DFT results

* MgCNi3 (Pm-3m), -1.2% biaxial strain in the (001) plane: PW91 V/N 11.0 Å^3/atom
* ditantalum silicide (I4/mcm), at p = 8 GPa: GGA-PBEsol V/N 15.3 Å^3/atom
* GaInN2 (P-4m2): PET-OMat-S (machine-learned potential) V/N 13.8 Å^3/atom
* B2 cobalt aluminide (Pm-3m), under biaxial strain of +1.6% in the (001) plane: r²SCAN V/N 11.5 Å^3/atom
* wurtzite magnesium sulfide (P63mc): GGA-PBEsol V/N 22.5 Å^3/atom; vs measured: MgS (Fm-3m): volume 17.61 Å³/atom (diffraction)
* CdZnS2 (P-4m2), at p = 2 GPa: GGA-PBEsol V/N 21.3 Å^3/atom
* cobalt(II) telluride (P63/mmc): vdW-DF-cx V/N 17.5 Å^3/atom
* Nb (Im-3m): PBE+SOC V/N 18.3 Å^3/atom; vs measured: volume 17.98 Å³/atom (diffraction)
* Ag3Cu3Sn2 (P-6m2): MACE-MPA-0 (machine-learned potential) V/N 17.1 Å^3/atom
* aluminum nitride, +1.2% uniaxial strain parallel to [1-100]: MACE-MPA-0+D3(BJ) (machine-learned potential) V/N 10.5 Å^3/atom; vs measured: unstrained AlN (P63mc): volume 10.43 Å³/atom (diffraction)
* barium monogermanide (Cmcm): PET-MAD-S 1.6 (machine-learned potential) V/N 33.1 Å^3/atom; vs measured: volume 32.45 Å³/atom (diffraction)
* AuCu3-type YPt3: GGA-PBE V/N 17.5 Å^3/atom; vs measured: volume 16.84 Å³/atom (diffraction)